With r²SCAN, we obtain for full-Heusler NbFe2Al in Fm-3m, no. 225 (+2% biaxial strain parallel to (110)) (remark: without LO-TO splitting) a highest Γ-point phonon frequency of 350 cm^-1. With PET-MAD-S 1.6 (machine-learned potential), we obtain for monoclinic TiZrSi2 in C2/m, no. 12 a Voigt–Reuss–Hill shear modulus of 38.66 GPa, an E_VRH of 104.2 GPa, a νH of 0.348, a longitudinal acoustic velocity (polycrystalline average) of 5.779 km/s, a vt (polycrystal) of 2.793 km/s and a Debye temperature derived from elastic moduli of 368.2 K. With SevenNet-l3i5 (machine-learned potential), we obtain for monoclinic niobium monoboride in P2_1/m, no. 11 a volume per atom of 11.6 Å³ per atom. Experiment gives NbB (Cmcm) a volume of 11.39 Å³/atom (diffraction). With r²SCAN, we obtain for SrMgCu2Zn2 in P-3m1 a volume per atom of 19.4 Å³ per atom. Calculations on hexagonal niobium diboride (+1.6% biaxial strain parallel to (10-10), zero out-of-plane strain) with PET-OMAD-S (machine-learned potential) yield a strain energy of 8.559 meV per atom and a mean in-plane stress (negative in compression) of 9.071 GPa. Calculations on trigonal Sc3C2 in P-3m1, no. 164 (external pressure of 5 GPa) with HSE06 yield a calculated energy gap of 0.00 eV. With PBEsol, we obtain for tetragonal CaMg2Ag3 in P4/mmm, no. 123 a volume per atom of 19.8 Å³ per atom. With PBEsol, we obtain for orthorhombic Ta5Pt in Cmmm, no. 65 a mean density of states in a window of roughly ±0.4 eV centred on EF of 0.808 states/eV per atom and a highest phonon frequency at q = 0 for the cell used in the calculation of 187.6 cm^-1.